Simulation summary

formula; symmetry; system; method; mean atomic volume [Å³ per atom]; measured
B1 hafnium nitride; -; -; PET-MAD-S 1.6 (machine-learned potential); 12; volume = 11.53 Å³/atom (diffraction)
AsHLi₄; I4₁/a; -; PET-MAD-S 1.6 (machine-learned potential); 15; -
AgAl₃; P4/mmm; -; PET-OMat-S (machine-learned potential); 17; -
rock-salt AgCl; Fm-3m; -1% biaxial strain in the (001) plane; DFT (LDA); 19; unstrained AgCl (Fm-3m): volume = 21.33 Å³/atom (diffraction)